First-principles data

FeB in P-6m2, no. 187 (+0.75% uniaxial strain along [1-100]) was studied in DFT-LDA, where its DOS within ~0.2 eV of EF equals 0.435 states/eV per atom, its average Fermi velocity equals 3.674 10⁵ m/s, its strain energy Es equals 0.524 meV atom⁻¹ and its uniaxial stress (+ tensile, − compressive) equals 2.950 GPa.

Within PBEsol+DMFT, GdCr₂Ge₂ in I4/mmm, no. 139 (on the lattice of NpCr2Ge2) is found to have a largest local d moment surviving at long times in the paramagnet of 1.833 μ_B, a maximum instantaneous local moment of a d shell of 2.670 μ_B and a quasiparticle mass renormalisation of 3.598.

When unstrained YB12 (Fm-3m) is measured, the band gap is 0 eV (a metal, no gap). YB₁₂ in Fm-3m, no. 225 (on the lattice of UB12) was studied in r²SCAN+D3(BJ), where its calculated band gap Eg equals 0.00 eV.

KGdTe₂ in R-3m, no. 166 (+1% uniaxial strain along [1-100]) was studied in r²SCAN, where its largest local magnetic moment (spin contribution) equals 6.783 μ_B.

Within TM, GeSiO₃ in Pm-3m, no. 221 (on the lattice of GeTiO3) is found to have an E_onset (α = 10 μm⁻¹) of 3.052 eV, a power reflection coefficient at 589 nm of 24.76 %, a n at 589 nm of 2.981, a 589 nm extinction coefficient of 0.003, a n at 193 nm of 1.165 and a 193 nm extinction coefficient of 2.286.

Within r²SCAN, Fe₆GaSi in P-6m2, no. 187 is found to have a crystal density of 7.588 g/cm^3, an avg. NN distance rNN of 2.502 Å, an a-axis length of 5.111 Å, a cell length c of 4.187 Å and an average Si-site bond length (12 nearest neighbors) of 2.566 Å.

Pb2CdSnTe4 in Imma (Imma order with 46% unlike pairs) was studied in DFT-LDA (remark: doubtful), where its DOS within ~0.4 eV of EF equals 0.169 states/eV per atom.

Ca₄FeNi₂C₅ in C2/m, no. 12 (+3% biaxial strain in the (001) plane, other dimensions held) was studied in GGA-PBEsol (remark: not the ground state), where its net magnetic moment μ equals 0.16 μB/atom.

CsAgCdSe2 in I-4m2 was studied in SevenNet-0 (machine-learned potential), where its K0 equals 14 GPa.

Within M06-SX, Cd3Zn3SSe5 in P3m1 is found to have a me* of 0.13 m_0.

Ba2BiTaO6 in C2/m (+1.5% uniaxial strain along [001]) was studied in HSE, where its a-axis length equals 10.47 Å, its length of lattice vector b equals 5.997 Å, its cell length c equals 6.184 Å, its crystal density equals 8.019 g/cm^3, its avg. NN distance rNN equals 2.173 Å and its shortest Ta–neighbor distance in the first coordination shell equals 1.992 Å.

Within GGA-PBEsol, TaNbRuCo₃ in R3m, no. 160 (+2.4% biaxial strain in the (11-20) plane) is found to have a lattice strain perpendicular to the (11-20) planes of -1.921 %.

Within GGA-PBEsol, CsGeSb in P6₃mc, no. 186 is found to have a formation energy from the elements of -0.25 eV/atom.

LiOsBr₆ in R-3m, no. 166 (at 1 GPa) was studied in r²SCAN, where its a-axis length equals 6.849 Å, its cell length c equals 18.66 Å, its crystal density equals 4.446 g/cm^3 and its avg. NN distance rNN equals 2.619 Å.

Cd₆InSb in I4/mmm, no. 139 (on the lattice of Au6InSb) was studied in HSE, where its calculated band gap Eg equals 0.00 eV.

Measurements on unstrained CuInS2 (tetragonal, I-42d) find a band gap of 1.5 eV (direct). CuAu-ordered CuInS₂ in P-4m2, no. 115 (+1% uniaxial strain along [110]) was studied in r²SCAN0, where its calculated band gap Eg equals 2.09 eV.

C10H12P2O4 in P-1 was studied in DFT-LDA, where its calculated minimum direct band gap equals 3.545 eV.

LiLaSe₂ in R-3m, no. 166 was studied in GGA-PBEsol, where its average volume per atom equals 24.9 Å³/atom.

Experimentally, CaRuO3 (Pnma) has a volume of 11.29 Å³/atom (diffraction). cubic perovskite CaRuO₃ was studied in r²SCAN+rVV10, where its average volume per atom equals 11.7 Å³/atom.

C₂₀H₂₈O₄ in P-1, no. 2 was studied in TM (remark: doubtful), where its directional harmonic mean hole mass ⟨1/mh*⟩⁻¹ equals 5.714 m_0.

Within RPA@r²SCAN, CS₂ in P-3m1, no. 164 is found to have an energy relative to the Cmce phase of 1271 meV atom⁻¹.

Within r²SCAN, Cu2STe in R3m (at 1.5 GPa) is found to have a DOS within ~0.4 eV of EF of 0.698 states/eV per atom.

Within r²SCAN, Ca2PbBiO6 in R3 is found to have an average volume per atom of 14.7 Å³/atom.

Within GGA-PBEsol, RbGdSeS in P2/m is found to have a formation energy from the elements of -1.82 eV/atom.

Within SG4, In₄Ga₂Sb₃As₃ in P-4m2, no. 115 is found to have a calculated band gap Eg of 0.00 eV.

Within AM05, MnTi₂Se₄ in C2/m, no. 12 (spins 120° spiral) is found to have a net magnetic moment μ of 0.00 μB/atom.

Within DFT-LDA, Co₄Au₅ in I4/mmm, no. 139 (spins ferromagnetic) is found to have a net magnetic moment μ of 0.80 μB/atom.

GeBi₂Sb₂Te₇ in P-3m1, no. 164 was studied in DFT-LDA (remark: without LO-TO splitting), where its highest optical phonon frequency at Γ equals 168 cm-1.

Co2PdCu2 in C2/m (spins up-up-down) was studied in GGA-PBEsol, where its avg. NN distance rNN equals 2.467 Å.

Within SevenNet-l3i5 (machine-learned potential), Mn6N in P-31m is found to have an arithmetic mean of the Voigt and Reuss shear moduli of 71.17 GPa, an isotropic Young's modulus in the Voigt–Reuss–Hill (VRH) scheme of 176.2 GPa, a stiffness matrix element C11 of 205.9 GPa, a stiffness matrix element C12 of 54.24 GPa, a stiffness matrix element C13 of 49.87 GPa and a stiffness matrix element C33 of 299.6 GPa.

Mn₃FePd₄ in P2/m, no. 10 (-1% biaxial strain in the (001) plane) was studied in r²SCAN, where its DOS within ~0.2 eV of EF equals 0.463 states/eV per atom, its spin polarisation of the electronic states near the Fermi level equals -49.10 % and its largest local magnetic moment (spin contribution) equals 4.041 μ_B.

Within mBEEF, CoNi8CuSn2 in P3m1 (remark: doubtful: it includes the strain energy of another functional's geometry) is found to have a formation energy from the elements of -0.04 eV/atom.